When Pb2MnNiO5 in Ima2 is calculated with PBE+U, the energy of formation is -1.38 eV per atom.
Experiment gives SnO (P4/nmm) a volume of 18.13 Å³/atom (296 K, diffraction). We ran PET-OMat-S (machine-learned potential) on tin(II) oxide in C2/m and found that its volume is 18.7 Å³ per atom.